DFT results

r²SCAN+U+rVV10 predicts that the (0001) facet of rhombohedral CsCu5O3 (R-3m) (remark: may be polar) has a surface energy of 0.80 J/m2.

DFT (r2SCAN) gives tetragonal Ni2Ir3Ga3 (P4/mmm) a shear modulus of 93 GPa and a Young's modulus of 246 GPa.

hybrid DFT (HSE06) gives thortveitite-type Sc2Ge2O7 a computed least direct gap of 6.36 eV and a computed band gap with spin-orbit coupling of 6.33 eV.

DFT (r2SCAN) predicts that trigonal CuAsTe (P-3m1) has a density of 5.91 g/cm³, an energy above competing phases of 51 meV/atom, a cohesive energy of 3.03 eV/atom and a states at Fermi level of 0.31 per eV per atom.

r²SCAN+rVV10 predicts that monoclinic Rb2VSe3 (C2/m) has a shear modulus of 7 GPa and a Young's modulus of 19 GPa.

DFT (PBEsol) predicts that monoclinic Rh6CuIn5 (C2/m) has a net magnetic moment of 0.00 μB/atom.

G0W0@r²SCAN (with r²SCAN's spin-orbit coupling added) gives trigonal Mg3Te2I2 (P-3m1) a computed least direct gap by G0W0 with spin-orbit coupling of 3.65 eV and a computed excess of the least direct gap over the band gap by G0W0 with spin-orbit coupling of 0.72 eV.

HSE06+D3 predicts that orthorhombic GaOCl (Pca21) has a net magnetic moment of 0.00 μB/atom.

DFT (r2SCAN) gives cubic ScVOs2 (Fm-3m) a formation energy of -0.41 eV/atom.

HSEsol predicts that triclinic Tl2TiO3 (P-1) has a volume of 18.7 Å³/atom.

DFT (r2SCAN) gives Mn4VN5 (I4/mmm) a volume of 9.2 Å³/atom.

r²SCAN+rVV10 gives the (113) facet of triclinic Zn12Sn5Si7N24 (P1) (remark: may be polar) a surface energy of 2.11 J/m2.

DFT (r2SCAN) predicts that rhombohedral LaZnAsO (R-3m) has a net magnetic moment of 0.00 μB/atom.

r²SCAN+rVV10, harmonic predicts that rhombohedral BaThO3 (R3c) has a lowest optical phonon at Γ (negative if imaginary) by r2SCAN of 35 cm⁻¹, a highest phonon at Γ without the LO shift by r2SCAN of 701 cm⁻¹, a lowest phonon among the waves that double the cell (negative if imaginary) by r2SCAN of 35 cm⁻¹, a most imaginary phonon (negative, or 0 if there is none) by r2SCAN of 0 cm⁻¹, a top of the phonon spectrum by r2SCAN of 701 cm⁻¹ and a mean phonon frequency by r2SCAN of 229 cm⁻¹.

DFT (r2SCAN) predicts that tetragonal AgCuI2 (I-42d) has a formation energy of -0.25 eV/atom.

r²SCAN+rVV10 gives HgSe6S2 (P1) (no spin) a computed band gap of 0.59 eV.

r²SCAN+rVV10 predicts that orthorhombic K2WO(O2)F4 (Cmc21) has a shear modulus of 8 GPa and a Young's modulus of 22 GPa.

DFT (r2SCAN) gives tetragonal TiSiAs (P4/nmm) a shear modulus of 100 GPa and a Young's modulus of 241 GPa.

DD-r²SCANH with spin-orbit coupling gives Hg3Cd2Be5Te10 (I-42d) a computed band gap of 1.83 eV.

DFT (r2SCAN) predicts that tetragonal Ti3Ni (P42/nbc) has a volume of 15.4 Å³/atom.

DFT (r2SCAN) gives Hf7ZrO16 (I-4m2) a net magnetic moment of 0.00 μB/atom.

rev-vdW-DF2 gives hexagonal AsF5 (P63/mmc) a formation energy of -2.08 eV/atom.

an estimate of Ce³⁺'s light (r²SCAN+U ΔSCF and a learned potential's force constants) gives Ba2LuHfHO5 (Pma2) (remark: in a strongly distorted host) an estimated Stokes shift of Ce³⁺ of 0.77 eV and an estimated width of each of Ce³⁺'s two emission bands at 300 K of 396 meV.

r²SCAN+rVV10 predicts that monoclinic Bi2Sc2In2S9 (P21/m) has a net magnetic moment of 0.00 μB/atom.